Simulation summary

## CaMgZn (I4mm)
HSE12s results
remark: doubtful: it relaxed to a cell whose proportions differ from the given one's by over 8%
density of electronic states g(E) within roughly 0.2 eV on either side of the Fermi level: 0.353 states/eV per atom
avg. Fermi velocity vF: 8.932 10⁵ m/s

## Mg₂Hg₅S₇ (R3m)
PBEsol results
formation energy per atom: -0.54 eV/atom

## HfNb₂Mo₃ (P4/mmm)
PBEsol results
density of electronic states g(E) within roughly 0.2 eV on either side of the Fermi level: 1.010 states/eV per atom
Voigt–Reuss–Hill shear modulus: 59.51 GPa
VRH Young's modulus: 162.9 GPa
elastic stiffness c11: 331.3 GPa
elastic stiffness c12: 157.3 GPa
elastic stiffness c13: 143.1 GPa

## SrPtP₂ (P2/m)
PBEsol results
mass density: 6.774 g/cm^3
mean NN distance: 2.468 Å
a-axis length: 4.501 Å
unit cell dimension b: 3.894 Å
cell length c: 4.851 Å
cell angle beta (conventional cell): 96.42 deg

## AlNbO4 (P2/c)
SOGGA results
V/N: 10.0 A^3/atom

## hafnium disilicide (Cmcm), lattice fixed to that of NbSi₂
r²SCAN results
remark: without LO-TO splitting
ω_max(Γ): 505 cm-1

## ordered CaInI₁.₅Cl₁.₅ (Cm)
PBEsol results
remark: doubtful
reciprocal of the direction-averaged inverse hole effective mass: 6.299 m_e

## NbCoNiAl (F4̄3m)
r²SCAN results
V/N: 13.2 A^3/atom

## CdScGaSe₂Te₂ (C2)
OFR2 results
calculated electronic band gap: 1.60 eV

## LiTiRhPb (F4̄3m)
PET-OMAD-S+D3(BJ) (machine-learned potential) results
longitudinal wave velocity of the polycrystalline aggregate: 4.505 km s⁻¹
polycrystalline shear wave velocity: 2.154 km s⁻¹
Debye temperature from elastic constants: 291.6 K

## ordered Sn₀.₅Ge₀.₅P (I4̄2d)
rev-vdW-DF2 results
density of electronic states g(E) within roughly 0.2 eV on either side of the Fermi level: 0.125 states/eV per atom

## Be3ZnSe4 (P-43m), +1.5% biaxial strain in the (110) plane
GFN1-xTB (tight binding) results
strain energy: 4.361 meV atom⁻¹
average in-plane stress (tensile positive): 2.429 GPa

## Hf₂Ta₃VC₆ (P3m1)
HSE06 results
calculated electronic band gap: 0.00 eV

## ordered Mg₀.₂₅Zn₀.₇₅S₀.₂₅Se₀.₇₅ (Pmm2)
GLLB-SC results
calculated minimum direct energy gap: 3.004 eV

## TiCr₃ (Immm)
PBEsol results
V/N: 12.2 A^3/atom

## Cd₆Se₃Te₂S (P31m)
LDA results
reciprocal of the direction-averaged inverse hole effective mass: 0.150 m_e
Voigt–Reuss–Hill shear modulus: 15.89 GPa
VRH Young's modulus: 43.34 GPa
max. Γ phonon freq. (computed cell): 279.0 cm-1
νH: 0.364
longitudinal wave velocity of the polycrystalline aggregate: 3.593 km s⁻¹

## Zr₂AuAs₄ (P4̄m2)
OFR2 results
V/N: 19.3 A^3/atom

## AlNH₂ (Cm)
rev-vdW-DF2 results
mass density: 1.788 g/cm^3
mean NN distance: 1.327 Å
a-axis length: 5.457 Å
unit cell dimension b: 3.150 Å
cell length c: 4.997 Å
cell angle beta (conventional cell): 111.6 deg

## HfRu₂Ga (P4/mmm)
LDA results
formation energy per atom: -0.60 eV/atom

## Sr4BiTe2Br (I4/mmm)
HSEsol results
calculated minimum direct energy gap: 1.501 eV
reciprocal of the direction-averaged inverse hole effective mass: 0.402 m_e

## RuWCN (I4₁md)
PET-OMat-S (machine-learned potential) results
V/N: 10.8 A^3/atom

## Sr₂CN₂F₂ (P3̄m1)
SevenNet-l3i5 (machine-learned potential) results
Voigt–Reuss–Hill shear modulus: 20.32 GPa
VRH Young's modulus: 54.66 GPa
elastic stiffness c11: 87.52 GPa
elastic stiffness c12: 35.32 GPa
elastic stiffness c13: 43.81 GPa
elastic stiffness c33: 113.8 GPa

## ordered LaW₂Si₀.₅Ge₁.₅C (I4mm), under uniaxial strain of +1.6% in the [110] direction
PBEsol results
remark: without LO-TO splitting
ω_max(Γ): 750 cm-1

## LiYNiSi (F4̄3m)
rSCAN results
reciprocal of the direction-averaged inverse hole effective mass: 0.319 m_e

## NiAuCu₂ (R3m)
HSE06 results
remark: doubtful
V/N: 13.7 A^3/atom

## tetradymite-type Bi2Te2Se (R-3m), -1.5% uniaxial strain along [1-100]
PBE0 results
calculated minimum direct energy gap: 1.237 eV
lab value: unstrained Bi2Te2Se (kawazulite, rhombohedral tetradymite-type, R-3m): band gap 0.3 eV (single crystal, 295 K, infrared reflectance with Kramers-Kronig analysis)

## Li₃BrICl (Cc)
G0W0+BSE results
refractive index at λ = 589 nm from the Bethe–Salpeter equation: 1.766

## orthorhombic perovskite lanthanum yttrium oxide, pressure: 6 GPa
r²SCAN results
maximum distance from La to its first-shell neighbors: 2.766 Å
(V − V0)/V0: -3.781 %

## ordered Cd₀.₅Zn₀.₅Te (Pmc2₁), [100]–[001] shear strain: +1.5%
PBEsol results
remark: doubtful
static k value: 11.3

## CaAg₂ (C2/m)
LDA results
density of electronic states g(E) within roughly 0.4 eV on either side of the Fermi level: 0.380 states/eV per atom

## ordered In₀.₈Ga₀.₂P₀.₆Sb₀.₄ (R3m), (112̄0) biaxial strain, ε = +1.6%
SOGGA results
calculated electronic band gap: 0.00 eV

## Sn2O3 (P21/c), -2.25% biaxial strain in the (001) plane, other dimensions held
HSE06 results
calculated minimum direct energy gap: 2.330 eV